Calculated properties

* Ba2Cu2Cd2Te5 (C2/m, no. 12): r2SCAN+D3(BJ)-ATM reciprocal of the direction-averaged inverse hole effective mass 0.326 mₑ
* ZrRuAs (P31m, no. 157), constrained to the ZrRuP lattice: rSCAN electronic density of states near the Fermi level (within about 0.2 eV) 0.600 states/eV per atom
* ZrMo2O8 (P-3m1), at 1.5 GPa: SCAN+rVV10 volume per atom 13.3 Å^3/atom [experiment: ZrMo2O8 (C2/c) at ambient pressure: volume 13.00 Å³/atom (diffraction)]
* TiW3C2N2 (P3m1, no. 156): PET-OMat-S (machine-learned potential) volume per atom 10.4 Å^3/atom